With r2SCAN+rVV10, we obtain for Pt3TeS2Se3 (Cm) a formation energy of -0.44 eV atom⁻¹.
With r2SCAN, we obtain for NiLaSi2 (R3m) a density of states N(E) averaged over approximately E_F ± 0.2 eV of 0.464 states/eV per atom, an average band velocity magnitude at E_F of 4.173 10⁵ m/s, an unscreened plasma energy averaged over polarisation directions of 3.657 eV, a basal-plane Drude plasma energy ħω_p of 3.836 eV, an unscreened plasma frequency along c of 3.268 eV and a product of resistivity and electron mean free path, averaged over directions of 18.06 10⁻¹⁶ Ω m².
Calculations on ScAlN2 (R-3m) (at 16 GPa) with r2SCAN yield a volume of 9.3 Å^3/atom.
Calculations on InBi2ScO6 (R3) with MACE-MPA-0 (machine-learned potential) yield a formation energy of -2.03 eV atom⁻¹.
Calculations on NaGaSiO4 (I-4) with PBEsol yield a bulk modulus K of 52 GPa.
With PET-MAD-S 1.6 (machine-learned potential), we obtain for Al3ScN4 (Amm2) (at 5 gigapascals) a volume of 11.1 Å^3/atom.
Calculations on MgZrCuZn (F-43m) with HSE06 yield a single-crystal elastic constant C44 of 72.41 GPa, a Hill-averaged Poisson ratio of 0.260, an isotropic aggregate V_P of 5.250 km/s, a v_t (polycrystal) of 2.991 km/s and a Debye temperature (elastic) of 385.5 K.
With MACE-MPA-0 (machine-learned potential), we obtain for Ge4CuSSe4 (R3m) a bulk modulus K of 26 GPa.
Calculations on ZnBeSeTe (R3m) (+4.5% uniaxial strain parallel to [1-100]) with MACE-MPA-0 (machine-learned potential) yield a volume of 23.8 Å^3/atom.
Calculations on Al7GaN8 (Cmmm) (+2% biaxial strain parallel to (001)) with PBEsol yield a volume of 8.7 Å^3/atom.
Calculations on Ba5Bi2OTe (P4/mmm) with HSE06 yield a lowest zone-center optical phonon frequency (negative if imaginary) of -46.48 1/cm.
Calculations on Ta2TiMo9 (Immm) with EAM (force field) yield a polycrystalline shear modulus in the Voigt-Reuss-Hill approximation of 105.3 GPa, a polycrystalline Young's modulus (Hill) of 274.6 GPa, a highest Gamma-point phonon wavenumber of the calculated cell of 285.4 1/cm, an energy relative to the composition-weighted average of TiMo3 and TaMo3 in their Immm forms of 2.047 meV/atom, a Hill-averaged Poisson ratio of 0.303 and an isotropic aggregate V_P of 5.835 km/s.
With PBE0, we obtain for BN (Fmm2) (at 0.5 gigapascals) a calculated minimum direct energy gap of 6.661 eV. Experiment gives BN (hexagonal (h-BN), P63/mmc) a smallest direct gap of 6.45 eV (film, doped, 300 K, photocurrent excitation spectroscopy).
Calculations on VCsS3 (C2221) with LDA yield a calculated energy band gap of 0.00 eV.
With r2SCAN, we obtain for Ta4Ba5O15 (P-3m1) (+3% biaxial strain parallel to (0001)) a lowest zone-center optical phonon frequency (negative if imaginary) of 45.40 1/cm, an average high-frequency dielectric constant of 4.353, a n_avg (long-wavelength limit, mean over directions) of 2.086 and a birefringence n_∥ − n_⊥ relative to the optic axis of -0.138.
Calculations on AlRbPH (P63mc) with PBEsol yield a polycrystalline shear modulus in the Voigt-Reuss-Hill approximation of 26.12 GPa, a polycrystalline Young's modulus (Hill) of 64.58 GPa, a single-crystal elastic constant C11 of 88.19 GPa, a single-crystal elastic constant C12 of 33.85 GPa and a single-crystal elastic constant C13 of 19.78 GPa.
With HSE06, we obtain for Au3Mg5 (Cmmm) a formation energy of -0.48 eV atom⁻¹.
Calculations on MgCaTe2 (P4/mmm) with PET-OMAD-S (machine-learned potential) yield a single-crystal elastic constant C44 of 21.57 GPa, a Hill-averaged Poisson ratio of 0.248, an isotropic aggregate V_P of 4.283 km/s, a v_t (polycrystal) of 2.479 km/s and a Debye temperature (elastic) of 267.9 K.
Calculations on CuZnScSe3 (Cm) with r2SCAN yield a volume of 23.8 Å^3/atom.
Calculations on ZnO (F-43m) (-1.6% uniaxial strain along [110]) with r2SCAN yield a calculated minimum direct energy gap of 1.102 eV. In the lab, unstrained ZnO (zinc blende, F-43m) shows a band gap of 3.27 eV.
Calculations on Sc2PdCuAl4 (Amm2) (on the lattice of Y2PdCuAl4) with optB86b-vdW yield a density of states N(E) averaged over approximately E_F ± 0.2 eV of 0.369 states/eV per atom.
With rigid-ion Morse (force field), we obtain for gahnite (Al2ZnO4) (-0.75% uniaxial strain parallel to [110]) (remark: without LO-TO splitting) a maximum zone-center phonon frequency (no LO-TO splitting) of 963 1/cm. Experiment gives unstrained Al2ZnO4 (Fd-3m) a highest zone-centre phonon of 758 cm⁻¹ (single crystal, Raman).
Calculations on Fe2Sr2OS2Cl2 (I4/mmm) (-2% uniaxial strain parallel to [001]) with PBEsol (remark: without LO-TO splitting) yield a maximum zone-center phonon frequency (no LO-TO splitting) of 346 1/cm.
With HSE06, we obtain for W2NiCoP4 (P-3m1) a calculated energy band gap of 0.00 eV.
With HISS, we obtain for Zr4GeSi (I422) (-4.5% (100) biaxial strain, out-of-plane dimension fixed) a lowest zone-center optical phonon frequency (negative if imaginary) of 155.3 1/cm.
With PET-OMAD-S (machine-learned potential), we obtain for Cu2Mg2Ca3As4 (P-3m1) a formation energy of -0.87 eV atom⁻¹.
Calculations on Ca2In3GaTe8 (Pm) (+3.6% biaxial strain in the (010) plane) with PBEsol yield a lowest zone-center optical phonon frequency (negative if imaginary) of 20.97 1/cm.
With PBEsol, we obtain for RuMnNb2 (Fm-3m) (remark: without LO-TO splitting) a maximum zone-center phonon frequency (no LO-TO splitting) of 199 1/cm.
Calculations on cubic perovskite NbCaO3 (Pm-3m) with r2SCAN yield a formation energy of -2.97 eV atom⁻¹.
Calculations on Ag3SF (R3) with PBEsol+D3 (remark: without LO-TO splitting) yield a maximum zone-center phonon frequency (no LO-TO splitting) of 324 1/cm.
Calculations on CsCl-type AlFe with PBEsol yield a volume of 11.5 Å^3/atom. Measurements on AlFe (Pm-3m) find a volume of 12.32 Å³/atom (diffraction).
With PBEsol, we obtain for AgYSi (P-6m2) a volume of 19.6 Å^3/atom.